As measured, CdZnSe2 (alloy, F-43m) at ambient pressure has a band gap of 2.1 eV (experimental value quoted from Adachi's 2009 compilation). GW (G0W0@PBE) predicts that CdZnSe2 (P3m1) (at 6 GPa) has a calculated minimum direct energy gap of 1.858 eV.
DFT (PBEsol) predicts that InAlPAs (P3m1) has an E_form of -0.31 eV/atom.
DFT-LDA predicts that Mo2W2Se7Te (P3m1) has an electron effective mass m* of 0.61 m0.
WC gives TiPdS4 (P2/m) (on the lattice of HfPdS4) (remark: doubtful) an electronic DOS in a window of about ±0.2 eV centered on the Fermi energy of 0.227 states/eV per atom.